Computed values

According to SevenNet-0 (machine-learned potential), RuPd (Pm-3m) has a V/N of 14.6 Å3/atom.
According to DFT-PBEsol, Si3C (P3m1) (at 3 GPa) has a V/N of 14.1 Å3/atom.
According to PET-OMAD-S (machine-learned potential), Si4GeSn3 (Cmm2) (+1.6% biaxial strain in the (001) plane) has a V/N of 25.6 Å3/atom.
According to DFT-PBE, Li2HfWO6 (R3) has a V/N of 10.9 Å3/atom.
At the DFT-PBEsol level, ordered InP0.75As0.25 (Amm2) shows a V/N of 26.1 Å3/atom.
At the DFT (r2SCAN) level, Ca2TiSnO6 (P4/mmm) (at 12 GPa) shows a V/N of 11.6 Å3/atom.
At the MEAM (force field) level, Mn3Co3Ni2 (P4mm) shows a V/N of 11.5 Å3/atom.
At the r2SCAN+rVV10 level, Li2HN (R3m) shows a V/N of 8.1 Å3/atom.
At the PET-OMAD-S (machine-learned potential) level, PbF2 (P4_12_12) shows a V/N of 17.9 Å3/atom. In the lab, PbF2 (Fm-3m) shows a volume of 18.02 Å³/atom (diffraction).
According to DFT-PBEsol, Sr3Si2As4 (C2/c) has a V/N of 26.3 Å3/atom. Experiment gives it a volume of 26.78 Å³/atom (diffraction).
According to PET-MAD-S 1.6 (machine-learned potential), Ta2O5 (Cmmm) (at p = 7.5 GPa) has a V/N of 13.3 Å3/atom. In the lab, Ta2O5 (Pmmm) at ambient pressure shows a volume of 12.73 Å³/atom (diffraction).
According to PET-OMat-S+D3(BJ) (machine-learned potential), In5BN6 (P31m) has a V/N of 13.6 Å3/atom.
At the DFT-PBE level, ZnNb2Se6 (P42/mnm) shows a V/N of 23.9 Å3/atom.
At the revPBE level, zinc blende GaAs ((001) in-plane biaxial strain of +1.5%) shows a V/N of 24.9 Å3/atom. In experiments on unstrained GaAs (F-43m), the volume is 22.59 Å³/atom (diffraction).
At the DFT (r2SCAN) level, Hg3Zn3SeTe5 (P3m1) shows a V/N of 31.0 Å3/atom.
According to rev-vdW-DF2, WReS4 (P-6m2) (at 6 GPa) has a V/N of 16.2 Å3/atom.
According to MACE-MPA-0 (machine-learned potential), Li2ZnOSe (P4/mmm) (-1.2% uniaxial strain along [100]) has a V/N of 13.1 Å3/atom.
According to GFN1-xTB (tight binding), nevskite (BiSe) (P-3m1) ((0001) in-plane biaxial strain of -1%) has a V/N of 26.5 Å3/atom. Experiment gives unstrained BiSe (Fm-3m) a volume of 26.87 Å³/atom (diffraction).
According to DFT-PBEsol, Mn3GaN (Pm-3m) has a V/N of 10.3 Å3/atom. In experiments on it, the volume is 11.85 Å³/atom (diffraction).
At the GFN1-xTB (tight binding) level, Ga4PAs2Sb (Amm2) shows a V/N of 24.8 Å3/atom.
At the rigid-ion Morse (force field) level, SrSnO3 (P4/mbm) shows a V/N of 13.4 Å3/atom. Measurements on SrSnO3 (Pnma) find a volume of 13.13 Å³/atom (diffraction).
At the PET-OMat-S (machine-learned potential) level, Ga3Al2Sb5 (R3m) shows a V/N of 30.1 Å3/atom.
At the MEAM (force field) level, MnFeNi6 (P4/mmm) ((110) in-plane biaxial strain of -1.2%) shows a V/N of 11.1 Å3/atom.
At the optB86b-vdW level, Ru (Fm-3m) shows a V/N of 13.6 Å3/atom. In experiments on Ru (P63/mmc), the volume is 13.55 Å³/atom (diffraction).
At the PET-OMat-S (machine-learned potential) level, Ni3CuIn2 (P-6m2) (at p = 6 GPa) shows a V/N of 13.7 Å3/atom.
According to LAK, SrPbTi2O6 (P4/mmm) (at p = 9 GPa) has a V/N of 11.9 Å3/atom.
At the rev-vdW-DF2 level, W3MoS5Se3 (Pm) shows a V/N of 19.0 Å3/atom.
According to revPBE, YHf2Zr (Pmm2) (+1.2% strain applied along the [001] axis) has a V/N of 25.2 Å3/atom.
According to DFT-PBEsol, Ru5Cu3 (Im-3m) has a V/N of 12.9 Å3/atom.
At the MACE-MPA-0+D3(BJ) (machine-learned potential) level, anti-K2NiF4-type Sr4Sb2O shows a V/N of 29.8 Å3/atom.
According to DFT (LDA), CoZnO2 (R-3m) (input structure in space group C2/m) has a V/N of 9.0 Å3/atom.
According to optB88-vdW, simple cubic Sn has a V/N of 29.4 Å3/atom. As measured, Sn (I41/amd) has a volume of 27.06 Å³/atom (298 K, diffraction).